First-principles data

We ran PBE on ordered Zr<sub>0.5</sub>Ti<sub>0.5</sub>Si in Pmn2<sub>1</sub>, #31 (+2% (010) biaxial strain) and found that its lattice constant a is 3.804 Å, its lattice constant b is 6.660 Å, its lattice constant c is 5.288 Å, its density is 4.841 g/cm³, its mean distance to the nearest neighbour is 2.577 Å and its shortest distance from Zr to its first shell of neighbours is 2.742 Å. When alpha-BiB3O6 in C2 is calculated with PBEsol, the lattice constant a is 7.018 Å, the lattice constant c is 6.565 Å, the density is 4.834 g/cm³, the mean distance to the nearest neighbour is 1.452 Å, the β of the conventional cell is 105.2 ° and the shortest distance from Bi to its first shell of neighbours is 2.132 Å. In the lab, it shows a = 7.12, b = 4.995, c = 6.508 Å (four-circle X-ray diffraction, on the paper's own axes) and a density of 5.01 g/cm³. We ran PBE on EuSrHfZrO<sub>6</sub> in F-43m, #216 and found that its lattice constant a is 8.305 Å, its density is 7.018 g/cm³, its mean distance to the nearest neighbour is 2.243 Å, its shortest distance from Zr to its first shell of neighbours is 2.086 Å and its longest distance from Zr to its first shell of neighbours is 2.086 Å. When Zn3As2 in Pn-3m is calculated with r²SCAN, the lattice constant a is 5.856 Å, the density is 5.722 g/cm³ and the mean distance to the nearest neighbour is 2.536 Å. As measured, it has a = 5.81 Å (diffraction). As measured, Zn3As2 (phase not stated) has a density of 5.528 g/cm³ (298 K).